Simulation summary

Within rev-vdW-DF2, BaAu5 (P6/mmm) is found to have a D(E) averaged from about 0.2 eV below to about 0.2 eV above E_F of 0.392 states/eV per atom. Within PBEsol+D3, the Cs2LaAgI6 (10-10) surface (P-3m1) (d_slab = 14.5 Å) is found to have a calculated E_gap of 2.52 eV. Within MS-B86bl, the Ca_Pt defect (site 3 of 3) in tetragonal Pt3Al (P4/mbm) (substituted fraction x = 1/24) (remark: doubtful: it includes the strain energy of another functional's geometry) is found to have a ΔE_sub of 0.54 eV. The neutral V_Pd defect in ZrPdSn (P63/mmc) (36 atoms/cell) was studied in r²SCAN+SOC, where its D(E) averaged from about 0.4 eV below to about 0.4 eV above E_F equals 0.595 states/eV per atom. Co4Pt4NiRh5 (Pm) was studied in BEEF-vdW, where its magnetic moment equals 0.76 Bohr magnetons per atom. Within r²SCAN+D3(BJ), the Mo_Ge defect in tetragonal GeO2 (substituted fraction x = 1/16) (remark: doubtful: differences from other cells or methods may come from unequal k-meshes, smearings or other settings) is found to have a maximum site-projected spin moment of 1.217 μ_B. Within r²SCAN, the LiNi2Si (110) surface (Fm-3m) (d_slab = 5.8 Å) is found to have an average nearest-neighbor distance of 2.311 Å, a slab thickness between the outermost nuclei of 5.196 Å and a shortest nearest-neighbor distance of 2.196 Å. Within r²SCAN, a neutral S vacancy (6-fold site) in NaCdSbS3 (C2/c) (24-atom cell) (remark: doubtful: the result may have an error that comes from the set-up or the analysis) is found to have a mean radial displacement of the defect's first coordination shell (positive outward) of -0.057 Å. Zn2SnGeS6 (R3) was studied in PBE0-1/3, where its calculated E_gap equals 3.25 eV. Within r²SCAN+SOC, the neutral W_Ta defect in TaNb2WC3 (R3m) (28 atoms/cell) is found to have a D(E) averaged from about 0.4 eV below to about 0.4 eV above E_F of 0.411 states/eV per atom. CdZnGe2As4 (I-4) was studied in HSE, where its calculated E_gap equals 0.76 eV. Within r²SCAN, the neutral Fe_Hf defect in Hf4FeIr3 (I4/mmm) (32 atoms/cell) is found to have a D(E) averaged from about 0.4 eV below to about 0.4 eV above E_F of 0.573 states/eV per atom, a degree of spin polarisation around E_F of 9.14 %, a total spin moment m_s of the cell of 11.37 μ_B and a maximum site-projected spin moment of 3.430 μ_B. Within GGA-PBEsol, ScZn2 (P63/mmc) is found to have a D(E) averaged from about 0.4 eV below to about 0.4 eV above E_F of 0.851 states/eV per atom. the Ga2AlN2P (100) surface (Imm2) (d_slab = 10.2 Å) was studied in GGA-PBEsol, where its calculated direct band gap equals 1.808 eV. The (010) surface of TiIrGe (Pnma) (5.9 Å film) was studied in HSE, where its work function equals 4.43 eV. Within SCAN+rVV10, Li substituting for B (6-fold site) in alpha-B (R-3m) (1 in 48) (remark: doubtful: it includes the strain energy of another functional's geometry) is found to have a ΔE_sub of 4.05 eV. Within BLYP, the Ru_Mg defect in MgC2 (P42/mnm) (substituted fraction x = 1/16) (remark: doubtful: it includes the strain energy of another functional's geometry) is found to have a ΔE_sub of 2.78 eV. Within OFR2, Cr (Im-3m) is found to have a D(E) averaged from about 0.4 eV below to about 0.4 eV above E_F of 0.725 states/eV per atom. Within HSE, the Cr_V defect in BaVS2O8 (R-3) (substituted fraction x = 1/4) (remark: doubtful) is found to have a calculated width of the largest electronic gap close to E_F of 3.562 eV. Within GGA-PBEsol, the Ta_W defect in cation-ordered wurtzite Zn3WN4 (substituted fraction x = 1/4) is found to have a calculated width of the largest electronic gap close to E_F of 2.535 eV and a calculated energy gap between occupied and unoccupied states of 0.000 eV. Experimentally, undoped Zn3WN4 (Pmn21) has a band gap of 4.0 eV (powder, diffuse reflectance). KCN (Cc) was studied in HSE, where its calculated direct band gap equals 7.224 eV. the YPdGa2 (010) surface (Cmcm) (d_slab = 10.0 Å) was studied in r²SCAN, where its surface energy σ equals 1.21 J m-2. Within r²SCAN, the (010) surface of VCr (Cmmm) (4.1 Å film) is found to have a surface energy σ of 3.05 J m-2. Within PET-OMAD-S (machine-learned potential), the neutral P_i defect in Y2Pt6P (C2/m) (36-atom supercell, referenced to the pure elements) is found to have a formation energy of 1.27 eV. Within GGA-PBEsol, In2Te (C2/m) is found to have a shortest nearest-neighbor distance of 3.040 Å. Within r²SCAN, Ti4Pt2SiGe3 (Amm2) is found to have a transverse sound velocity v_t of the polycrystalline aggregate of 3.086 km/s and an elastic-constant Debye temperature T_D of 411.0 K. The (001) facet of sanguite (KCuCl3) (d_slab = 8.6 Å) was studied in r²SCAN (remark: not the ground state), where its magnetic moment equals 0.10 Bohr magnetons per atom. Within LDA, the neutral Sc_In defect (site 4 of 4) in ScIn4AlN6 (C2) (36-atom supercell, referenced to the pure elements) (remark: doubtful: it includes the strain energy of another functional's geometry) is found to have a formation energy of -3.63 eV. the Ga3P2As (100) surface (C2/m) (d_slab = 11.8 Å) was studied in GGA-PBEsol, where its ionisation energy equals 4.67 eV. Ti substituting for Sc in KSc2F7 (Cmmm) (25% Ti) was studied in DD-PBE0, where its calculated energy gap between occupied and unoccupied states equals 6.657 eV, its total spin moment m_s of the cell equals 1 μ_B and its maximum site-projected spin moment equals 0.917 μ_B. The neutral Vac_Se defect (site 1 of 3) in a sheet of V2Se3 (30 atoms/cell) was studied in r²SCAN+SOC, where its work function equals 5.19 eV. WAgCu (I4mm) was studied in SevenNet-l3i5 (machine-learned potential), where its elastic stiffness constant C44 equals 79.10 GPa, its Poisson's ratio (Voigt–Reuss–Hill average) equals 0.390, its longitudinal wave speed c_L in a polycrystal equals 4.150 km/s, its transverse sound velocity v_t of the polycrystalline aggregate equals 1.765 km/s and its elastic-constant Debye temperature T_D equals 240.2 K.